According to PBE+D4, diamond (C) (+0.75% biaxial strain parallel to (111)) has a mean atomic volume of 5.7 Å^3/atom. In the lab, unstrained C (Fd-3m) shows a volume of 5.67 Å³/atom (303 K, diffraction).
At the r2SCAN meta-GGA level, hexagonal close-packed Ta shows a mean atomic volume of 18.5 Å^3/atom. Experimentally, Ta (P-421m) has a volume of 18.41 Å³/atom (diffraction).
According to DFT (PBE), Hf3NbO8 [Pmm2] has a mean atomic volume of 11.1 Å^3/atom.
At the PET-OMAD-S (machine-learned potential) level, K2TiCl4Br2 [Imm2] shows a mean atomic volume of 27.3 Å^3/atom.
According to PET-OMat-S (machine-learned potential), ordered In0.25Al0.75N [P3m1] (at 15 GPa) has a mean atomic volume of 11.0 Å^3/atom.
At the AM05 level, GeSiCSn [Cm] (at 20 GPa) shows a mean atomic volume of 14.5 Å^3/atom.
According to r2SCAN meta-GGA, 3C-Ag has a mean atomic volume of 17.3 Å^3/atom. In experiments on it, the volume is 17.05 Å³/atom (293 K, diffraction).
According to r2SCAN meta-GGA, HfCo2PdSi4 [Pm] (-2.25% biaxial strain parallel to (010)) has a mean atomic volume of 13.5 Å^3/atom.